Formula	Space group	System	Theory	Remark	Result	measured
Ba3Sb2O8	R-3m	-1.2% biaxial strain in the (0001) plane	r2SCAN+rVV10	-	calculated energy band gap 3.65 eV	-
Zr4PdLi	P4/mmm	-	HSE06	-	volume per atom 20.7 Å³/atom	-
Mo2CuAl9	P312	-	r2SCAN	doubtful	phonon-limited in-plane resistivity ρab at 300 K 246.4 uOhm cm; ρph(300 K) along c 213.0 uOhm cm; electron-phonon coupling strength λ 2.743; electronic mean free path at T = 300 K 2.273 nm	-
HfTaCu	P4/mmm	-	BEEF-vdW	-	calculated energy band gap 0.00 eV	-
stannite Cu2ZnGeSe4	-	-1.2% uniaxial deformation along [100]	HSE06	-	calculated min. direct gap 0.868 eV; strain energy per atom 0.500 meV/atom; uniaxial stress (tension positive) -0.608 GPa	unstrained Cu2ZnGeSe4 (I-4): band gap = 1.38 eV (powder, diffuse reflectance)
Ti3RuAl2	P4/mmm	-	MACE-MPA-0 (machine-learned potential)	-	volume per atom 15.9 Å³/atom	-
W3VSi2C6	P3m1	-	r2SCAN	-	crystal density 8.605 g/cc; mean nearest-neighbour distance 1.947 angstrom; unit cell dimension a 3.113 angstrom; c-axis length 16.81 angstrom; average of the 4 shortest interatomic distances from the V site 1.955 angstrom	-
In2Ga2As3P	C2	-	LDA	-	volume per atom 24.0 Å³/atom	-